Simulation summary

Formula	Symmetry	System	Functional	Remark	Result	measured
IrAg7	Fm-3m	-	HSE06	-	V/N 17.0 A^3/atom	-
Sr2LuPO6	Fm-3m	starting from the Fm-3m structure	HSE06	-	V/N 11.7 A^3/atom	-
Pb2Cd2SSe3	Pm	-	rev-vdW-DF2	-	formation energy -0.57 eV atom⁻¹	-
K2MgSiS4	I-42m	-	r2SCAN+D3(BJ)-ATM+SOC	-	V/N 22.9 A^3/atom	-
Ca2LaSc	P4mm	-	WC	doubtful	mean Fermi speed 1.542 10⁵ m/s	-
Ti2RhPtGa2	P-6m2	+2.4% (0001) biaxial strain	HSE06	-	lowest ω_opt(Γ) (< 0 if imaginary) 67.76 cm^-1	-
Y2HfN	Immm	on the lattice of Sc2HfN	r²SCAN	-	lowest ω_opt(Γ) (< 0 if imaginary) 134.6 cm^-1	-
Ti3Pt4	I4/mmm	-	PBEsol	without LO-TO splitting	highest optical phonon frequency at Γ 271 cm^-1	-
CsIn5Bi2	P3m1	-	HSE03	doubtful	density of electronic states g(E) within roughly 0.2 eV on either side of the Fermi level 0.485 states/eV per atom	-
Al5P4Sb	Cm	-	MACE-MPA-0 (machine-learned potential)	without LO-TO splitting	highest optical phonon frequency at Γ 421 cm^-1	-
Sr2AgP	R-3m	-	rVV10	-	electron effective mass m* 0.24 m0	-
Hf4ZrS5Se5	P3m1	-	rVV10	-	V/N 24.3 A^3/atom	-
KLaS2	R-3m	-1.5% uniaxial strain along [1-100]	r²SCAN	-	avg. transverse strain ε_T 0.421 %	-
YScCu2Ga2	P-3m1	3 GPa	r²SCAN	without LO-TO splitting	highest optical phonon frequency at Γ 254 cm^-1	-
Li2UO4	I4/mmm	-	r2SCAN+D3(BJ)	-	V/N 13.8 A^3/atom	Li2UO4 (Pnma): volume 11.73 Å³/atom (diffraction)
K2ZrH6	P-62m	-	r²SCAN	-	lowest ω_opt(Γ) (< 0 if imaginary) 85.04 cm^-1; mean clamped-ion dielectric constant 3.599; long-wavelength index of refraction (isotropic average) 1.897; Δn (n_e − n_o) 0.210	-